Formula  Symmetry  Functional  Calculated energy gap [eV]  experiment
MgSbS2I  C2/m, #12  r2SCAN+rVV10  1.57  -
YNp2O6  P-3m1, #164  HSE06  0.51  -
silver ferrite  C2/c, #15  r2SCAN+U  1.32  AgFeO2 (3-layer polytype, R-3m): optical gap = 1.82 eV (powder, diffuse reflectance)
Np2NCl3  C2/m, #12  HSE06  1.64  -